Simulation summary

Ag$_{8}$KLuSb$_{4}$ (space group No. 12) (at 6 GPa) was studied in PET-OMAD-S (machine-learned potential), where its volume equals 19.7 Å³/atom.

high quartz (silica) (+1.5% uniaxial deformation along [1$\bar{1}$00], cell otherwise fixed) was studied in PBE, where its mean electron mass equals 0.52 m_e. Experiment gives SiO2 (amorphous) an electron mass of 0.5 m_e (film, tunnelling effective mass, thermally grown thin oxide, Fowler-Nordheim tunnelling).

MgO$_{2}$Sn (space group No. 156) (using the MgZnO$_{2}$ cell parameters) was studied in r2SCAN, where its calculated band gap equals 0.00 eV.

Mo$_{2}$Si$_{6}$V (space group No. 69) (-1.5% (100) biaxial strain) was studied in RPBE, where its density of states within about 0.2 eV of the Fermi level equals 0.345 states/eV per atom.

Al$_{2}$Ga$_{2}$O$_{8}$Sn (space group No. 12) was studied in SevenNet-0 (machine-learned potential) (remark: without LO-TO splitting), where its top optical phonon equals 740 cm-1.

Within PBE, As$_{3}$Ga$_{3}$In$_{2}$N$_{2}$ (space group No. 44) is found to have a lattice constant a of 3.880 Å, a lattice constant b of 3.882 Å, a lattice constant c of 26.92 Å, a density of 5.665 g/cm³, a mean distance to the nearest neighbour of 2.320 Å and a shortest distance from As to its first shell of neighbours of 2.436 Å.

hcp silver was studied in PBE, where its density of states within about 0.2 eV of the Fermi level equals 0.291 states/eV per atom.

CO$_{4}$Si (space group No. 65) (at 15 GPa) was studied in MACE-MPA-0+D3(BJ) (machine-learned potential) (remark: doubtful: it relaxed to a cell whose proportions differ from the given one's by over 8%), where its volume equals 7.2 Å³/atom.

BMn$_{6}$Mo$_{4}$Zr$_{3}$ (space group No. 194) was studied in PBE, where its energy of formation equals 0.17 eV/atom.

wurtzite indium antimonide (space group No. 186) (-1% (0001) biaxial strain) was studied in LDA (remark: without LO-TO splitting), where its top optical phonon equals 189 cm-1. In the lab, unstrained InSb (zincblende, F-43m) shows a highest zone-centre phonon of 179.6 cm⁻¹ (300 K, polarized micro-Raman).

Within PET-OMat-S (machine-learned potential), CN$_{5}$Nb$_{6}$ (space group No. 10) is found to have a bulk modulus of 280 GPa.

TiV2NbSi8 (space group Pmm2) was studied in revTPSS (remark: doubtful: it includes the strain energy of another functional's geometry), where its energy of formation equals -0.52 eV/atom.

Within rev-vdW-DF2, Pt2Si (space group P-62m) (-1.5% biaxial strain in the (0001) plane) is found to have a density of states within about 0.2 eV of the Fermi level of 0.216 states/eV per atom.

Co$_{2}$Cu$_{2}$N (space group No. 123) was studied in PBEsol, where its volume equals 10.5 Å³/atom.

Within PBE, CrN (chromium nitride) (space group No. 139) is found to have a volume of 8.9 Å³/atom. In experiments on CrN (Fm-3m), the volume is 8.92 Å³/atom (diffraction).

Within PBE, CEuSeZn$_{2}$ (space group No. 156) is found to have a lattice constant a of 3.863 Å, a lattice constant c of 7.063 Å, a density of 6.798 g/cm³, a mean distance to the nearest neighbour of 2.335 Å, a shortest distance from Zn to its first shell of neighbours of 2.060 Å and a longest distance from Zn to its first shell of neighbours of 2.269 Å.

Within PBE, Cd$_{4}$O$_{4}$SbY (space group No. 123) is found to have a volume of 18.5 Å³/atom.

CaO$_{6}$SrTi$_{2}$ (space group No. 121) (-2.4% (001) biaxial strain) was studied in r2SCAN+D3(BJ)-ATM, where its lowest optical phonon at the zone centre (negative if imaginary) equals -92.18 cm⁻¹, its mean electronic relative permittivity equals 5.632, its long-wavelength refractive index (mean over directions) equals 2.373 and its birefringence (extraordinary less ordinary index) equals -0.027.

Cs$_{2}$N$_{2}$SeZn$_{3}$ (space group No. 191) was studied in LDA, where its calculated smallest direct gap equals 0.603 eV.

An ultrathin sheet of WS$_{2}$ (tungsten disulfide) (uniaxial strain ε$_{yy}$ = +1%, y in-plane and ⊥ shortest lattice vector) was studied in MACE-MPA-0+D3(BJ) (machine-learned potential), where its energy relative to the unstrained cell equals 1.346 meV/atom and its uniaxial stress, positive in tension equals 1.484 N/m.

Within PET-OMat-S (machine-learned potential), CrMo$_{3}$N$_{2}$ (space group No. 12) is found to have a volume of 11.6 Å³/atom.

PbBi2SnO6 (space group R32) was studied in PBEsol, where its energy of formation equals -1.14 eV/atom.

Within MACE-MPA-0 (machine-learned potential), Ge$_{2}$Si$_{2}$TaTi (space group No. 22) (+0.8% (001) biaxial strain) is found to have a volume of 15.4 Å³/atom.

Mo6SnS8 (space group R-3) (+1.6% uniaxial strain along [0001]) was studied in PBEsol (remark: doubtful), where its density of states within about 0.4 eV of the Fermi level equals 0.465 states/eV per atom.